Simulation summary

| crystal | space group | case | method | remark | result | measured |
|---|---|---|---|---|---|---|
| SnGeSi6 | R3m, no. 160 | - | LDA | - | G_Hill 56.82 GPa; Hill-averaged Young's modulus 139.4 GPa; C11 167.7 GPa; C12 47.90 GPa; C13 39.83 GPa | - |
| GaS | P-6m2, no. 187 | biaxially strained by +3% in the (0001) plane | PBE+D3(BJ) | doubtful | static dielectric constant κ 9.5 | unstrained GaS (P63/mmc): static permittivity = 8.63 (average over crystal directions) |
| Ni3Zn3Ge2 | Pm | +1.5% biaxial strain in the (001) plane | r²SCAN | - | average DOS within approximately ±0.2 eV of the Fermi level 0.375 states/eV per atom | - |
| PtNi4CuAl6 | Pm, no. 6 | uniaxial [010] strain of +1% | PBEsol | - | average volume per atom 12.4 Å³/atom | - |
| Ge3Si3N8 | R-3m, no. 166 | biaxially strained by +1.5% in the (0001) plane | PBE+D2 | - | calculated min. direct gap 1.634 eV | - |
| SiSn | P63mc, no. 186 | - | PBEsol | - | average volume per atom 26.9 Å³/atom | - |
| wurtzite CdO | - | biaxially strained by +3% in the (11-20) plane | PET-OMat-S (machine-learned potential) | without LO-TO splitting | highest phonon wavenumber at q = 0 (without LO–TO splitting) 418 cm^-1 | unstrained CdO (rocksalt, Fm-3m): highest zone-centre phonon = 262 cm⁻¹ (infrared measurements) |
| CoCu | C2/m, no. 12 | uniaxial [100] strain of -0.8% | PBE | doubtful: the average over energy may be far from the value at the Fermi level itself, and can even change the other way | average DOS within approximately ±0.2 eV of the Fermi level 0.956 states/eV per atom; Fermi-surface average of vF 2.665 10⁵ m/s; spin polarization P close to the Fermi level -63.59 % | - |
| KInS2 | R-3m, no. 166 | in the KLuS2 lattice | PBEsol | - | calculated band-gap energy 1.87 eV | - |
| Ge2Al2S5 | P-3m1, no. 164 | - | rev-vdW-DF2 | doubtful | average DOS within approximately ±0.2 eV of the Fermi level 0.033 states/eV per atom | - |
| MnGeS2 | C2/m, no. 12 | ε_biax = -1.5% in the (001) plane, all other strains zero | LDA (VWN)+U | - | total magnetic moment per atom 0.00 μB per atom | - |
| TiV2Ir5 | Ibam | - | PBE | - | average volume per atom 14.4 Å³/atom | - |
| Ge9Si | R3m, no. 160 | uniaxial [11-20] strain of -1% | MACE-MPA-0 (machine-learned potential) | - | strain energy Es 0.841 meV per atom; σ (uniaxial, tension positive) -1.173 GPa | - |
| Re2S3Se | - | nanosheet | PBEsol | doubtful | E_vac − EF 4.34 eV | - |
| Al4PAs2Sb | Pmm2, no. 25 | - | GFN1-xTB (tight binding) | - | average volume per atom 22.3 Å³/atom | - |
| MgCd3S4 | R3m, no. 160 | uniaxial [0001] strain of +1.6% | PBEsol | doubtful: the differences between the cells may be largely numerical noise or rounding | hole effective mass mh* harmonically averaged over directions 0.377 mₑ | - |
| InGa2ScN4 | P-42m | +1% uniaxial strain along [100] | MACE-MPA-0 (machine-learned potential) | - | average volume per atom 13.5 Å³/atom | - |
| Bi2FeNiO6 | R3, no. 146 | uniaxial [0001] strain of +1.5% | PBEsol | - | calculated band-gap energy 0.00 eV | - |
| FeCo2Sn3 | Cmmm, no. 65 | uniaxial [100] strain of -0.5% | PET-OMat-S (machine-learned potential) | - | average volume per atom 17.5 Å³/atom | - |
| TiMoN2 | P63/mmc, no. 194 | biaxially strained by -1% in the (0001) plane | PBEsol | - | strain along the (0001) plane normal 0.429 % | - |
| BaCdBiF | P4/nmm | +1% uniaxial strain along [001] | PBE0@PBE | - | calculated band-gap energy 1.47 eV | - |
| PbGeO2 | Cmc21, no. 36 | - | SevenNet-l3i5 (machine-learned potential) | - | formation energy from the elements -1.07 eV/atom | - |
| NiCu6Al | R-3m, no. 166 | - | EAM (force field) | without LO-TO splitting | highest phonon wavenumber at q = 0 (without LO–TO splitting) 278 cm^-1 | - |
| Hf3ZrO8 | P-4m2 | +3% biaxial strain in the (110) plane | PET-OMAD-S (machine-learned potential) | - | average volume per atom 11.4 Å³/atom | - |
| SnGeSe2 | R-3m, no. 166 | +1.8% shear deformation between [11-20] and [1-100] | PBE | - | mean distance to the closest neighbouring atom 2.878 Å; distance from tin to the closest atom in its first coordination shell 2.985 Å; distance from Sn to its farthest first-shell neighbor 3.013 Å | - |
| ZnSn2CdO4 | Cm, no. 8 | in the ZnSn2GeO4 lattice | PBEsol | - | calculated band-gap energy 0.70 eV | - |
| GeSiO4 | Cmmm | +1% biaxial strain in the (100) plane, other dimensions held | PBE | - | static dielectric constant κ 14.6 | - |
| Ta3Mo5 | Pmmm, no. 47 | ε_biax = +3% in the (010) plane, all other strains zero | PET-MAD-S 1.6 (machine-learned potential) | - | strain energy Es 37.13 meV per atom; direction-averaged in-plane stress σip (positive for tension) 11.48 GPa | - |
| Co | Fm-3m | spins ferromagnetic | PBE | - | total magnetic moment per atom 1.66 μB per atom | Co (fcc, Fm-3m): saturation moment per atom = 1.7 μB (bulk phase value) |
| PtAg3 | Pm-3m, no. 221 | biaxially strained by +1.5% in the (001) plane | PBEsol | - | average volume per atom 16.2 Å³/atom | - |
| GdSO4Cl | P21/c | - | PBE+U | - | average volume per atom 15.2 Å³/atom | - |
| GeTiO4 | P-3m1 | - | rigid-ion Morse (force field) | - | average volume per atom 22.0 Å³/atom | - |